According to DFT (PBEsol), Ti7TaSiC3 (Cm) has an electronic density of states near the Fermi level (within about 0.4 eV) of 0.676 states/eV per atom.
At the optB88-vdW level, ReSSe (R3m) shows an electronic density of states near the Fermi level (within about 0.2 eV) of 0.926 states/eV per atom, a Fermi velocity averaged over the Fermi surface of 2.579 10⁵ m/s, a Hill shear modulus of 20.13 GPa, a Hill-averaged Young's modulus of 52.14 GPa, a stiffness matrix element C11 of 88.66 GPa and a stiffness matrix element C12 of 12.49 GPa.
At the PBE+D3(BJ) level, InCuO (P-42m) shows an electronic density of states near the Fermi level (within about 0.4 eV) of 0.390 states/eV per atom.
At the DFT (PBEsol) level, B4SbP3 (P-43m) shows an atomic volume of 12.9 Å^3/atom.
According to DFT-LDA, ordered Al0.25In0.75N (Cm) has a hole eff. mass (directional harmonic avg.) of 0.227 m₀.
At the SevenNet-0 (machine-learned potential) level, TaZrCN (R3m) shows a formation enthalpy of -1.11 eV per atom.
Measurements on Mg0.5Zn0.5O (alloy, P63mc) find a band gap of 4.5 eV (film). According to HSE06+D3(BJ)-ATM, ordered Mg0.5Zn0.5O (Cm) (+1% equibiaxial strain in (100)) has a calculated minimum direct band gap of 3.729 eV.
At the DFT (PBEsol) level, La2AlAs3 (P-6m2) shows an a-axis lattice constant of 4.080 Å, a c of 10.57 Å, a mass density of 5.771 g/cm³, a mean nearest-neighbour (NN) spacing of 2.903 Å, a smallest first-neighbour distance of lanthanum of 3.009 Å and a d_max from La to its first coordination shell of 3.361 Å.
At the rigid-ion Morse (force field) level, Ba2ZrTiO6 (Amm2) (-1% equibiaxial strain in (100)) (remark: doubtful) shows a strain energy per atom of 2.967 meV atom⁻¹ and a mean biaxial stress (tension positive) of -3.506 GPa.
At the DFT (PBE) level, NaLiNb2O6 (R3) (+3% [0001] uniaxial strain, lateral dimensions fixed) shows a mean nearest-neighbour (NN) spacing of 1.955 Å, a smallest first-neighbour distance of oxygen of 1.879 Å and a d_max from O to its first coordination shell of 1.881 Å.
According to DFT (PBEsol), In4As3Sb (Cm) (+1.6% uniaxial strain along [100]) has a d_max from In to its first coordination shell of 2.826 Å and a mean strain normal to the load axis of -0.391 %.
Experiment gives BaTiO3 (Amm2) at ambient pressure a highest zone-centre phonon of 532 cm⁻¹ (Raman scattering). At the DFT (PBEsol) level, orthorhombic perovskite barium titanate (under an applied pressure of 10 GPa) (remark: doubtful; without LO-TO splitting) shows a highest Γ-point phonon frequency of 508 cm⁻¹.
According to DFT (PBEsol), La2ScAlO6 (R-3) (+1% equibiaxial strain in (0001)) has an atomic volume of 12.1 Å^3/atom.
At the PBE0@PBE level, HCdOCl (P63mc) (+2.4% [11-20] uniaxial strain, lateral dimensions fixed) shows a calculated minimum direct band gap of 4.560 eV.
At the DFT (PBE) level, TiFe3Co2 (Cmmm) (-3% biaxial strain in the (010) plane) (remark: doubtful) shows an electronic density of states near the Fermi level (within about 0.2 eV) of 0.760 states/eV per atom, a spin polarization near the Fermi level of -44.45 %, a maximum local spin moment of 2.398 μ_B, a strain energy per atom of 24.08 meV atom⁻¹ and a mean biaxial stress (tension positive) of -11.18 GPa.
According to DFT (PBEsol), PdCuAl2 (P-3m1) has a formation enthalpy of -0.32 eV per atom.
At the MACE-MPA-0 (machine-learned potential) level, ordered Cd0.25Zn0.75O (P-43m) shows a bulk modulus B of 116 GPa.
According to DFT-LDA, ordered NbAs0.25P0.75 (Cc) (Cc configuration, 38% heteroatomic pairs) has an atomic volume of 15.8 Å^3/atom.
At the HSE06@PBE level, zinc metagermanate ilmenite shows a calculated minimum direct band gap of 4.056 eV.
In the lab, unstrained MnAlGe (tetragonal, P4/nmm) shows a = 3.91, c = 5.943 Å (X-ray diffraction) and a density of 5.65 g/cm³. According to DFT (PBEsol), Cu2Sb-type MnAlGe (P4/nmm) (-2% uniaxial strain along [001]) has an a-axis lattice constant of 3.869 Å, a c of 5.712 Å, a mass density of 6.003 g/cm³, a mean nearest-neighbour (NN) spacing of 2.485 Å, a smallest first-neighbour distance of aluminum of 2.486 Å and a d_max from Al to its first coordination shell of 2.738 Å.
In the lab, unstrained KSn4P3O12 (R3c) shows a volume of 16.74 Å³/atom (293 K, diffraction). According to SevenNet-l3i5 (machine-learned potential), KSn4P3O12 (R3c) (+2.4% equibiaxial strain in (0001)) (remark: doubtful: this method may have relaxed the cell to another structure than the given one) has an atomic volume of 19.2 Å^3/atom.
According to GFN1-xTB (tight binding), ordered Sn0.25Si0.25Ge0.5 (P3m1) (uniaxial strain ε = -1.2% along [11-20]) (remark: without LO-TO splitting) has a highest Γ-point phonon frequency of 378 cm⁻¹.
At the r2SCAN meta-GGA level, HfW2Si6 (C222) shows a formation enthalpy of -0.30 eV per atom.
In experiments on Al2Cu (I4/mcm), the volume is 14.96 Å³/atom (diffraction). According to MACE-MPA-0 (machine-learned potential), fluorite-type Al2Cu (Fm-3m) (started as I4/mmm) has an atomic volume of 16.2 Å^3/atom.